[OFR2] tetragonal YPd6Sb (P4/mmm, tetragonal): density of states within about 0.2 eV of the Fermi level = 0.417 states/eV per atom
[MS2] CaB2Se4 (I4/m): calculated band gap = 2.43 eV
[mBEEF] Ge2RhSe2Te2 (C2/m): density of states within about 0.2 eV of the Fermi level = 0.361 states/eV per atom
[r2SCAN] orthorhombic Mn6B2Si (Immm, orthorhombic), under biaxial strain of -2.4% in the (100) plane: longest distance from Mn to its first shell of neighbours = 2.671 Å, strain normal to the (100) plane = 1.982 %
[r2SCAN] orthorhombic ZnGaNO (Pca21, orthorhombic), -1.5% [100] uniaxial strain: longest distance from Ga to its first shell of neighbours = 1.931 Å, mean transverse strain = 0.450 %
[HSE06] rhombohedral calcium fluosilicate (R-3, rhombohedral), +1% [0001] uniaxial strain: lattice constant c = 13.82 Å, mean distance to the nearest neighbour = 1.764 Å, shortest distance from F to its first shell of neighbours = 1.693 Å, longest distance from F to its first shell of neighbours = 1.693 Å [expt.: unstrained CaSiF6 (R-3): a = 5.35, c = 13.583 Å (laboratory powder X-ray diffraction)]
[PBEsol+SOC] tetragonal ordered FeSn0.5Si0.5 (P4/mmm, tetragonal), same cell size and shape as Fe2GaSi: density of states within about 0.2 eV of the Fermi level = 0.371 states/eV per atom
[HSE06] B5N3PAs (Imm2): calculated band gap = 1.31 eV
[PBEsol] tetragonal AgNaAl2Te4 (I-4, tetragonal): formation energy = -0.43 eV per atom
[rVV10] monoclinic VReSe4 (Cm, monoclinic), under 6 GPa: volume = 19.1 Å³ per atom
[PBEsol] tetragonal Ru2NiCuAl2 (P4mm, tetragonal): density of states within about 0.4 eV of the Fermi level = 0.852 states/eV per atom
[r2SCAN] rhombohedral Hf3VFe8 (R3m, rhombohedral) (remark: doubtful): density of states within about 0.4 eV of the Fermi level = 0.659 states/eV per atom, spin polarisation near the Fermi level = -27.02 %, largest spin moment on one atom = 2.497 μB
[r2SCAN] orthorhombic barium orthothiosilicate (Ama2, orthorhombic): hole mass (harmonic mean over directions) = 1.302 m_e
[HSE06] K2AsGeH (P21/m): calculated smallest direct gap = 0.992 eV
[PBEsol] MnTiF6 (Fm-3m), -0.5% biaxial strain in the (111) plane: volume = 15.4 Å³ per atom
[MACE-MPA-0 (machine-learned potential)] CuNb2Sb3 (P-4m2): lowest optical phonon at the zone centre (negative if imaginary) = 18.16 cm⁻¹
[DD-PBE0] monoclinic ordered In0.5Al0.5Cl3 (C2, monoclinic), +0.5% [100] uniaxial strain: calculated band gap = 6.61 eV
[PBEsol] orthorhombic Hg4ZnSe4Te (Imm2, orthorhombic), under biaxial strain of -2% in the (001) plane: energy relative to the unstrained cell = 3.166 meV/atom, mean in-plane stress, positive in tension = -0.888 GPa
[r2SCAN] tetragonal Ir5CuAl4 (P4/mmm, tetragonal), under biaxial strain of -0.5% in the (001) plane: density of states within about 0.2 eV of the Fermi level = 0.241 states/eV per atom, energy relative to the unstrained cell = 0.935 meV/atom, mean in-plane stress, positive in tension = -2.227 GPa
[LDA] tetragonal Sr2HfNiO6 (P4/mmm, tetragonal), ordered, space group P4/mmm, 33% unlike pairs (remark: doubtful: it includes the strain energy of another functional's geometry): energy relative to the Fm-3m order = 77.78 meV/atom
[rev-vdW-DF2] tetragonal sodium hydroselenide (P4/nmm, tetragonal): onset of strong absorption (10 per μm) = 4.295 eV, reflectance at 589 nm = 13.03 %, refractive index at 589 nm = 2.129, extinction coefficient at 589 nm = 0.001, refractive index at 193 nm = 1.890, extinction coefficient at 193 nm = 1.710
[r2SCAN] monoclinic Rb2KNaCu2Sb2 (Pm, monoclinic): calculated smallest direct gap = 1.398 eV
[HSE06] tetragonal Ba2MgF6 (I4/mmm, tetragonal), applied [001]–[100] shear of +1.5%: mean distance to the nearest neighbour = 2.241 Å, shortest distance from Ba to its first shell of neighbours = 2.586 Å, longest distance from Ba to its first shell of neighbours = 3.255 Å
[LDA] quaternary Heusler CrFeCoGe (F-43m): Poisson's ratio (Hill average) = 0.387